Lu5In3 [P63/mcm] / RPBE / formation energy -0.32 eV/atom
Ruddlesden-Popper strontium orthotitanate [I4/mmm] / LAK / calculated band gap 2.53 eV; vs measured: band gap 3.25 eV (powder, photoelectrochemical photocurrent spectrum)